Computed values

HSE06 hybrid DFT run on CsS3Br (R3m) finished: calculated band-gap energy = 2.6 eV
DFT-LDA run on CdZnS2 (P3m1), under biaxial strain of +2% in the (0001) plane finished: atomic volume = 22 A^3/atom
DFT (PBEsol) run on Fe2Rh4InGa (P4/mmm) finished: formation energy per atom = -0.3 eV atom⁻¹
DFT (PBEsol) run on B7N3P3As (Imm2), +0.8% strain applied along the [001] axis finished: elastic strain energy = 0.663 meV per atom, σ (uniaxial, tension positive) = 3.135 GPa
PET-OMat-S (machine-learned potential) run on Ir2AuCu21 (P2/m) finished: atomic volume = 12 A^3/atom
r2SCAN-L run on CsK2InBr4 (I4/mmm), at p = 2 GPa finished: atomic volume = 36 A^3/atom
DFT-LDA run on lead monoxide (PbO) (Pm-3m) finished: atomic volume = 15 A^3/atom; vs measured: PbO (P4/nmm): volume 19.64 Å³/atom (diffraction)
TASK run on Cd2GeSiN4 (I-42m) finished: directionally averaged hole effective mass (harmonic mean) = 1.364 m_0
r2SCAN meta-GGA run on InAl3N2As2 (Cm), at p = 1.5 GPa finished: atomic volume = 17 A^3/atom
PBEsol+DMFT run on Ti4N3O (Cmmm) finished: largest lasting magnetic moment of any d shell in the paramagnetic regime = 0.096 μ_B, maximum instantaneous local moment of a d shell = 1.450 μ_B, quasiparticle mass enhancement = 1.213
HSE06 hybrid DFT run on YbPt (Pm-3m), under biaxial strain of +2.4% in the (111) plane finished: atomic volume = 22 A^3/atom; vs measured: unstrained YbPt (Pnma): volume 20.63 Å³/atom (diffraction)
r2SCAN+rVV10 run on Mo2VSe2Te4 (P3m1), +2% biaxial strain in the (0001) plane, other dimensions held finished: net magnetic moment μ = 0.1 Bohr magnetons per atom
SevenNet-l3i5 (machine-learned potential) run on Ti2Tl3 (Fdd2) finished: atomic volume = 22 A^3/atom
r2SCAN0 run on Ag2SbAlTe4 (C2) finished: calculated min. direct gap = 2.100 eV
rev-vdW-DF2 run on Sc2Se2S (R3m) finished: density ρ = 4.031 g/cc, ⟨dNN⟩ = 2.601 angstrom, lattice constant a = 3.809 angstrom, lattice constant c = 27.54 angstrom, Sc-site bond length averaged over the 6 nearest neighbours = 2.689 angstrom
PBEsol+D3 run on CaOF (C2/m) finished: calculated min. direct gap = 4.079 eV
MS-PBEl run on TaMnCo2 (P4/mmm), spins up-up-down finished: net magnetic moment μ = 0.1 Bohr magnetons per atom
HISS run on Fe9Al2Pt (P-3m1) finished: calculated band-gap energy = 0.0 eV
r2SCAN-L run on Ni3Te4 (C2/m) finished: density of states within about 0.2 eV of the Fermi energy = 0.597 states/eV per atom
HSE06+D3(BJ) run on C6H10Cl4N4Sn (P-1) finished: calculated band-gap energy = 2.5 eV
r2SCAN meta-GGA run on Mg2Hg2ZnS5 (R3m) finished: formation energy per atom = -0.9 eV atom⁻¹
r2SCAN meta-GGA run on MgCuCl3 (R-3) (remark: doubtful: it relaxed to a cell whose proportions differ from the given one's by over 8%) finished: directionally averaged hole effective mass (harmonic mean) = 6.652 m_0
rVV10 run on C17H22O5S (P1) (remark: doubtful) finished: directionally averaged hole effective mass (harmonic mean) = 6.874 m_0
DFT-LDA run on Y2Pt4ZnGa3 (P-4m2), -3.6% strain applied along the [110] axis finished: density of states within about 0.2 eV of the Fermi energy = 0.428 states/eV per atom
DFT (PBEsol) run on Ba2InO4 (I4/mmm) finished: lowest q = 0 optical phonon frequency ν_opt (minus sign if imaginary) = 75.60 cm^-1
PET-MAD-S 1.6 (machine-learned potential) run on InAl3N2P2 (P3m1) finished: lowest q = 0 optical phonon frequency ν_opt (minus sign if imaginary) = 82.88 cm^-1
HSE06 hybrid DFT run on Cd2AlIn3S8 (R-3m) finished: density ρ = 4.553 g/cc, ⟨dNN⟩ = 2.507 angstrom, lattice constant a = 7.626 angstrom, lattice constant c = 18.53 angstrom, S-site bond length averaged over the 4 nearest neighbours = 2.567 angstrom
DFT (PBEsol) run on Co5Ni3Pd2 (Amm2) finished: density ρ = 9.983 g/cc, ⟨dNN⟩ = 2.467 angstrom, lattice constant a = 4.070 angstrom, unit-cell parameter b = 2.544 angstrom, lattice constant c = 21.97 angstrom, Pd-site bond length averaged over the 12 nearest neighbours = 2.548 angstrom
DFT (PBEsol) run on Ni4ZnO8 (R-3m) finished: density of states within about 0.4 eV of the Fermi energy = 0.540 states/eV per atom, near-EF spin polarization = 17.86 %, largest local spin magnetic moment μ_spin = 1.278 μ_B
optB88-vdW run on La2YIn3Te6 (C2/m) (remark: doubtful) finished: average electron effective mass = 0.66 m_0
r2SCAN meta-GGA run on Mg3Pt3Zn2 (Immm), +0.5% biaxial strain in the (001) plane finished: density of states within about 0.2 eV of the Fermi energy = 0.241 states/eV per atom, elastic strain energy = 0.382 meV per atom, ⟨σ∥⟩ (tension positive) = 0.865 GPa
PBE0 run on ε-iron monosilicide (P213), at p = 4 GPa finished: calculated min. direct gap = 1.965 eV; vs measured: FeSi (cubic FeSi (B20), P213) at ambient pressure: smallest direct gap 0.07 eV (single crystal, 7 K, spectroscopic ellipsometry)